| formula | space group | theory | remark | result | measured |
|---|---|---|---|---|---|
| RuIn3 | P4_2/mnm | r2SCANh | - | Debye temperature 308 K | Debye temperature 258 K (single crystal, calorimetric, specific heat) |
| millerite (nickel monosulfide) | R3m | HSE06+D3 | D3 may have made this false | magnetic moment 0.02 μB per atom | - |
| CaTa2O6 | Pnma | revPBE | of the electrons alone, at long wavelengths | refractive index 2.20; birefringence 0.214 | - |
| C15 LaRu2 | Fd-3m | rVV10 | - | magnetic moment 0.00 μB per atom | - |